Computed values

Crystal, Space group, Case, expt., Method, Remark, Result
CeVO4, I41/amd, "+1.6% biaxial strain in the (100) plane, other dimensions held", -, PBE, -, average nearest-neighbor distance 1.855 Å; smallest first-neighbour distance of cerium 2.413 Å; distance from Ce to its farthest first-shell neighbor 2.556 Å
Nb2SrBaO6, Fm-3m, +0.5% biaxial strain parallel to (001), -, LDA, -, "near-Fermi-level density of states (DOS, window half-width ≈ 0.2 eV) 0.241 states/eV per atom; total energy per atom referenced to zero strain 0.901 meV/atom; mean in-plane normal stress in the tension-positive convention 2.141 GPa"
GeTe, F-43m, -, GeTe (Fm-3m): volume 26.81 Å³/atom (diffraction), r2SCAN+rVV10, -, mean atomic volume 37.1 Å³/atom
MnRb4O4, P-1, -, -, PBE+U, -, mean atomic volume 21.9 Å³/atom
SnHfO4, P-3m1, +1% biaxial strain parallel to (0001), -, LDA, -, total energy per atom referenced to zero strain 3.434 meV/atom; mean in-plane normal stress in the tension-positive convention 4.157 GPa
GeTiO3, Pm-3m, -, -, r2SCAN, -, theoretical energy band gap 2.42 eV
BaFe2PAs, I4mm, +3% biaxial strain in the (110) plane, -, PW91, -, "near-Fermi-level density of states (DOS, window half-width ≈ 0.2 eV) 0.600 states/eV per atom"
AgIn2, I4/mmm, at 1.5 GPa, -, r2SCAN, -, "near-Fermi-level density of states (DOS, window half-width ≈ 0.2 eV) 0.403 states/eV per atom; average electron speed at the Fermi level 12.06 10⁵ m/s"
cubic lanthanum scandium oxide, -, -, -, MACE-MPA-0+D3(BJ) (machine-learned potential), -, ΔEf -3.59 eV/atom
TaSiC2, P3m1, -, -, PBE, -, mean atomic volume 12.4 Å³/atom
Ca6O4SeS, P-3m1, -, -, SevenNet-0 (machine-learned potential), -, incompressibility 72 GPa
CdSiCS, P3m1, -1% uniaxial strain along [0001], -, PBE, -, wavenumber of the lowest-lying optical phonon at the Brillouin zone centre (negative if imaginary) 80.60 cm^-1
Co3NiSi8, I4/mmm, "+2% biaxial strain in the (001) plane, other dimensions held", -, PBEsol, -, "near-Fermi-level density of states (DOS, window half-width ≈ 0.4 eV) 0.295 states/eV per atom"
Ge2ZrSiO6, Pmm2, at 3 GPa, -, PET-MAD-S 1.6 (machine-learned potential), -, mean atomic volume 12.0 Å³/atom
TiWSi4, Amm2, -, -, WC, -, theoretical energy band gap 0.00 eV
MoTi2N3, P-3m1, -, -, PET-OMAD-S (machine-learned potential), -, incompressibility 285 GPa
SnGe, P-6m2, +2% biaxial strain parallel to (11-20), -, PBEsol, -, lattice parameter a 4.359 Å; c-axis length 7.247 Å; mass per unit volume 5.414 g/cm³; average nearest-neighbor distance 2.583 Å; smallest first-neighbour distance of tin 2.660 Å; distance from Sn to its farthest first-shell neighbor 2.882 Å
ScLuO3, P3m1, +1.2% biaxial strain in the (0001) plane, -, SevenNet-0 (machine-learned potential), -, mean atomic volume 12.1 Å³/atom
Sn4GeSiO8, P3m1, -, -, PBEsol, doubtful, reciprocal of the direction-averaged inverse hole effective mass 0.876 mₑ
rutile-type CaBr2, P42/mnm, +1% uniaxial strain along [110], "unstrained CaBr2 (orthorhombic, Pnnm): density 3.353 g/cm³ (298 K)", PBEsol, -, lattice parameter a 6.780 Å; c-axis length 4.305 Å; mass per unit volume 3.355 g/cm³; average nearest-neighbor distance 2.870 Å; smallest first-neighbour distance of calcium 2.864 Å; distance from Ca to its farthest first-shell neighbor 2.907 Å
Cd3SrO4, Pm-3m, -, -, r2SCAN+rVV10, -, theoretical energy band gap 0.24 eV
TlLi3Te3, Pm-3m, +1% biaxial strain parallel to (111), -, PBEsol, -, "near-Fermi-level density of states (DOS, window half-width ≈ 0.2 eV) 0.447 states/eV per atom"
AlPt3Na, P6/mmm, [0001] axis strained uniaxially by -2%, -, PET-OMAD-S (machine-learned potential), -, mean atomic volume 16.7 Å³/atom
AlInCu2O4, P-3m1, -, -, PBE, -, mean atomic volume 12.2 Å³/atom
MnFe3, P4/mmm, -1% biaxial strain in the (110) plane, -, RPBE, -, net magnetic moment μ 1.92 μB per atom
Al3Nb2Ti3, P63/mcm, -, -, PET-MAD-S 1.6 (machine-learned potential), -, elastic stiffness coefficient c44 45.30 GPa; νH 0.294; isotropic aggregate VP 6.249 km/s; transverse wave speed cT in a polycrystalline solid 3.378 km/s; ΘD (elastic) 432.9 K
PtCo, Pm-3m, keeping the CoFe lattice, "unstrained PtCo (CuAuI type, P4/mmm): ordered moment 1.6 μB (for Co, ordered)", revTPSS, -, "near-Fermi-level density of states (DOS, window half-width ≈ 0.2 eV) 1.632 states/eV per atom; spin polarization near EF -55.61 %; maximum local spin moment 1.602 Bohr magnetons"
Sr2HfTiO6, P4/mmm, +1.5% uniaxial strain along [100], -, PBEsol, -, mean atomic volume 12.9 Å³/atom
hcp cadmium metal, -, -, -, AM05, without LO-TO splitting, top zone-centre optical mode 96 cm^-1
Sn4S7Se, Cm, [001] axis strained uniaxially by +1%, -, PET-OMat-S+D3(BJ) (machine-learned potential), -, "total energy per atom referenced to zero strain 0.717 meV/atom; uniaxial stress (+ tensile, − compressive) 1.020 GPa"
PdZrSi2, P21/m, pressurized to 6 GPa, -, PBEsol, -, "near-Fermi-level density of states (DOS, window half-width ≈ 0.2 eV) 0.270 states/eV per atom"
InNiSrF7, C2/c, -, -, r2SCAN, -, maximum local spin moment 1.760 Bohr magnetons